DFT results

* NbTaO4 in Pmmm, orthorhombic, at 9 GPa: r2SCAN+rVV10 computed Eg 0.0 eV
* ZrHfS4, atomically thin sheet, +0.8% uniaxial strain along the shortest lattice vector: LDA computed Eg 1.0 eV
* tungstenite (WS2) in P6_3/mmc, hexagonal: HSE06@PBE computed Eg 1.5 eV [experiment: band gap 1.3 eV (approximate)]
* ZnHgCdSe3 in Imm2, orthorhombic: LAK computed Eg 0.9 eV
* AlBN2 in P-6m2, hexagonal, at 2 GPa: GW (G0W0@PBEsol) computed Eg 3.6 eV
* Al2AsSb in P-4m2, tetragonal, at the lattice parameters of Ga2AsSb: PBE0 computed Eg 2.6 eV
* Hg6CdSe2Te5 in R3m, rhombohedral: GGA-PBE computed Eg 0.0 eV
* BPO4 in P2_1, monoclinic, at 15 GPa: GLLB-SC computed Eg 11.5 eV
* w-BN in P6_3mc, hexagonal, at 2 GPa: GW (G0W0@PBE) computed Eg 6.7 eV [experiment: BN (hexagonal (α-BN), P63/mmc) at ambient pressure: band gap 6.0 eV (approximate)]
* LiTl2InF6 in Fm-3m, +2% uniaxial strain along [001]: LDA computed Eg 3.8 eV
* BiS2 in P-3m1, trigonal: LDA computed Eg 0.0 eV [experiment: BiS2 (C2/m): optical gap 1.1 eV (at an unstated temperature, by UV-Vis-NIR spectroscopy)]
* Cr3LiO8 in Pnnm, orthorhombic: r2SCAN+rVV10 (remark: not the ground state) computed Eg 1.3 eV
* GaAl2NP2 in P3m1, trigonal, at 4.5 GPa: r2SCAN0 computed Eg 1.2 eV
* hexagonal La2O3, +4.5% shear, axes [1-100] and [11-20]: r²SCAN computed Eg 4.2 eV [experiment: unstrained La2O3 (P-3m1): band gap 6.0 eV (approximate)]
* TiAsCl in P3m1, trigonal, biaxial ε∥ = +1%, (0001) plane: PBE+D3(BJ) computed Eg 0.6 eV
* W3MoS4Te4 in P3m1: GGA-PBE (remark: doubtful: the gap is so narrow that the bands may be crossed or inverted) computed Eg 0.0 eV
* 1T-HfSe2 in P-3m1, trigonal: HSE computed Eg 0.9 eV [experiment: band gap 1.1 eV]
* ZnMgCl4 in P-4m2, tetragonal, [110] axis strained uniaxially by -2%: LAK computed Eg 5.0 eV
* Ti3SrBa2O9 in Cmmm, orthorhombic, biaxial ε∥ = +1%, (001) plane: GGA-PBEsol computed Eg 1.8 eV
* tetragonal MoGe2, at 3 GPa: GGA-PBE computed Eg 0.0 eV [experiment: MoGe2 (phase not stated) at ambient pressure: band gap 0 eV (metallic, no gap)]
* LaPdRuSn2 in I-4m2, +0.8% uniaxial strain along [001]: GGA-PBEsol computed Eg 0.0 eV
* 1T-SnSSe, biaxial ε∥ = +2.4%, (0001) plane: LDA computed Eg 0.4 eV [experiment: SnSSe (alloy, P-3m1): band gap 1.59 eV (nanostructure, diffuse reflectance)]
* Mg4SeTe3 in P3m1, trigonal, biaxial ε∥ = -1.5%, (0001) plane: WC computed Eg 2.0 eV
* B2NP in P3m1, trigonal: B3LYP computed Eg 1.9 eV
* calcite-type InBO3, biaxial ε∥ = -1.5%, (10-10) plane: HSE06@PBE computed Eg 4.7 eV [experiment: unstrained InBO3 (R-3c): band gap 5.4 eV (powder)]
* Si7Ge in P-43m, +2.4% biaxial strain in the (001) plane: LDA (VWN) (remark: doubtful: the gap is so narrow that the bands may be crossed or inverted) computed Eg 0.1 eV
* Ta2ZrC3 in Immm, orthorhombic: r²SCAN computed Eg 0.0 eV
* HgS in P6_3mc, hexagonal, at 12 GPa: PBE+D3(BJ) computed Eg 0.0 eV [experiment: HgS (α (trigonal)) at ambient pressure: band gap 2.0 eV]
* MnFePdNi5 in P4/mmm: WC computed Eg 0.0 eV
* rock-salt SnTe in Fm-3m, cubic: r2SCAN0 computed Eg 0.9 eV [experiment: band gap 0.18 eV (rock salt)]
* Ag2Li3 in P4/mmm, tetragonal: GGA-PBE computed Eg 0.0 eV
* cubic WO3, biaxial ε∥ = -1.6%, (111) plane: HSE06@PBE computed Eg 2.2 eV [experiment: unstrained WO3 (monoclinic, P21/c): band gap 2.8 eV]